Simulation summary

GaFeO3 (R32, rhombohedral) by PBEsol (remark: not the ground state) -> total magnetic moment per atom 1.0 μB per atom; vs measured: GaFeO3 (orthorhombic Pc2_1n, Pna21): saturation moment per atom = 0.09 μB (ceramic, 5 K, vibrating sample magnetometry)